First-principles data

According to HSE06, cotunnite-type barium chloride has a computed smallest valence-to-conduction band separation at the same k-point of 6.29 eV.

At the HSE06+D3 level, InNHF (space group Pmn2₁, #31) shows a computed smallest valence-to-conduction band separation at the same k-point of 2.43 eV, a computed energy gap including spin-orbit interaction of 2.43 eV, a theoretical density of 5.55 g/cm3 and an energy above the convex hull of competing phases of 53 meV per atom.

At the HSE06 level, ordered Sc₀.₂₅Ga₀.₇₅N (space group Pmn2₁, #31) shows a computed smallest valence-to-conduction band separation at the same k-point of 3.79 eV and a computed energy gap including spin-orbit interaction of 3.79 eV.

At the HSE06 level, Lu₂UZrO₈ (space group I4̄, #82) shows a computed smallest valence-to-conduction band separation at the same k-point of 3.87 eV, a theoretical density of 9.42 g/cm3 and an energy above the convex hull of competing phases of 22 meV per atom.

At the HSE06 level, Fe2VAl (space group R3m) shows a computed smallest valence-to-conduction band separation at the same k-point of 1.18 eV.

At the HSE06 level, CsRbBa₃IrTa₃O₁₃ (space group Cmcm, #63) shows a computed smallest valence-to-conduction band separation at the same k-point of 1.99 eV.

According to r2SCANh, In₈Ga₂₄BiP₃₁ (space group Cm, #8) has a computed smallest valence-to-conduction band separation at the same k-point of 1.89 eV, a computed energy gap including spin-orbit interaction of 1.78 eV, a theoretical density of 4.49 g/cm3 and an energy above the convex hull of competing phases of 39 meV per atom.

At the r2SCAN+U level, KLuCu₃Ni₃(P₂O₇)₄ (space group P2, #3) shows a computed smallest valence-to-conduction band separation at the same k-point of 1.96 eV.

At the HSE06 level, ordered Sc₀.₅Al₀.₅N (space group Pna2₁, #33) shows a computed smallest valence-to-conduction band separation at the same k-point of 4.26 eV.

According to HSE06, lutetium orthovanadate (LuVO₄) (space group Cmcm, #63) has a computed smallest valence-to-conduction band separation at the same k-point of 4.86 eV. In the lab, LuVO4 (I41/amd) shows a band gap of 3.87 eV (luminescence excitation spectra).

According to HSE06, WO3 (space group I-42d) has a computed smallest valence-to-conduction band separation at the same k-point of 4.60 eV. In the lab, WO3 (P21/c) shows a smallest direct gap of 3.5 eV (direct optical gap, photoelectrochemical).

According to HSE06, RhBO₃ (space group R3̄c, #167) has a computed smallest valence-to-conduction band separation at the same k-point of 3.23 eV.